Simulation summary

According to HSE06, YNbO2(SeO3)2 in Cmce, orthorhombic has a calculated band gap Eg of 3.8 eV.
According to HSE06, NaCuCdF6 in P-31c, trigonal has a calculated band gap Eg of 4.0 eV.
According to HSE06, Rb2LiSrCl5 in Cmc21 has a calculated band gap Eg of 6.5 eV.
According to HSE06, NaTl2PS4 in I-42m has a calculated band gap Eg of 2.0 eV.
At the HSE06 level, Na2SnAs2Se6 in P-3, trigonal shows a calculated band gap Eg of 1.0 eV.
According to r²SCAN+U+rVV10, Cs2MoBr5Cl in Fmm2, orthorhombic has a calculated band gap Eg of 1.0 eV.
At the r²SCAN level, La4Rh7Sb6 in Im-3m, cubic shows a calculated band gap Eg of 0.0 eV.
At the HSE06 level, CsErTa6Cl18 in P-31c, trigonal (remark: 4f levels left out) shows a calculated band gap Eg of 1.8 eV.
According to HSE06, CuCrO2 in C2/m, monoclinic has a calculated band gap Eg of 3.3 eV. Measurements on CuCrO2 (R-3m) find a band gap of 3.2 eV.
At the HSE06 level, Ga2CrSbO8 in Cmmm, orthorhombic shows a calculated band gap Eg of 1.4 eV.
At the HSE06 level, Cs3Pb2Br4Cl3 in Imm2, orthorhombic shows a calculated band gap Eg of 2.7 eV.
At the HSE06 level, Sm2FeN3 in Immm, orthorhombic (remark: 4f levels left out) shows a calculated band gap Eg of 1.2 eV.
According to HSE06, Lu2NBr3 in C2/m, monoclinic has a calculated band gap Eg of 2.9 eV.
At the r²SCAN+U level, Gd2Mn2O7 in Fd-3m, cubic shows a calculated band gap Eg of 1.4 eV.
According to GW (G₀W₀@r²SCAN), chalcopyrite MgSiN2 has a calculated band gap Eg of 5.5 eV. Experimentally, MgSiN2 (Pna21) has a band gap of 5.6 eV (X-ray emission and absorption).
At the HSE06 level, TbNi(SO4)(OH)3 in Pnma (remark: 4f levels left out) shows a calculated band gap Eg of 5.7 eV.
According to HSE06, BaSnF4 in Amm2, orthorhombic has a calculated band gap Eg of 4.3 eV.
At the HSE06 level, Ti3Se4 in C2/m shows a calculated band gap Eg of 0.3 eV. In experiments on Ti3Se4 (C2/m), the band gap is 0 eV (metallic, no gap).
According to HSE06, Na3LaS3 in R-3 has a calculated band gap Eg of 4.1 eV.
According to r²SCAN, Pd4PtBi2 in C2/m, monoclinic has a calculated band gap Eg of 0.0 eV.
According to HSE06, NbCoGe in Pnma, orthorhombic has a calculated band gap Eg of 0.0 eV.
At the HSE06 level, Ni24Pt5 in I-43m, cubic shows a calculated band gap Eg of 0.0 eV.
At the GW (G₀W₀@r²SCAN) level, BaMnAsF in P4/nmm shows a calculated band gap Eg of 1.8 eV.
According to HSE06, Ca3NpHf2N6 in C2/m, monoclinic has a calculated band gap Eg of 0.8 eV.